Simulation summary

HSE06 hybrid DFT predicts that the (110) surface of zinc-blende HfC (F-43m) (7.1 Å film) has a computed smallest direct gap of 1.007 eV.

GGA-PBE gives the (010) surface of AgAlSSe (Cc) (12.5 Å film) a computed smallest direct gap of 1.783 eV.

GGA-PBEsol gives the (100) rutile-type SiO2 surface (10.6 Å film) a computed smallest direct gap of 4.476 eV. Experiment gives bulk SiO2 (P42/mnm) an optical gap of 8.75 eV (single crystal, 290 K, optical absorption threshold).

r2SCAN meta-GGA predicts that ordered Hf0.5Zr0.5O2 (Pmmn) has a computed smallest direct gap of 4.787 eV.

PBE0@PBE gives ZnSiN2 (P3m1) a computed smallest direct gap of 2.769 eV.

DFT-LDA gives the (10-10) Ca2NH surface (P-3m1) (9.0 Å film) a computed smallest direct gap of 1.250 eV.

GGA-PBE predicts that a (11-20) film of CdZnS2 (about 8 Å thick (on the ordered crystal's own axes)) has a computed smallest direct gap of 2.205 eV.

DFT-LDA gives a 2D sheet of ordered Hf0.5Zr0.5Se2 (C2/m) (2 layers) a computed smallest direct gap of 0.307 eV.

GGA-PBEsol gives the (110) surface of InN (F-43m) (7.1 Å film) a computed smallest direct gap of 0.663 eV. In the lab, bulk InN (zincblende, F-43m) shows a band gap of 0.61 eV (direct).

TPSS gives the (11-20) Al3P2As surface (P3m1) (9.8 Å film) a computed smallest direct gap of 1.090 eV.

HSE06 hybrid DFT gives the (11-20) BiSb surface (R3m) (11.0 Å film) (remark: doubtful: the step to a band edge, which was taken from another method's bands, may not hold here) a computed smallest direct gap of 0.356 eV.

HSE06@PBE gives a 2D sheet of ordered SnS1.25Se0.75 (P3m1) (2 layers) a computed smallest direct gap of 1.564 eV. Measurements on bulk SnS1.25Se0.75 (alloy, P-3m1) find an optical gap of 1.71 eV (300 K, piezoreflectance).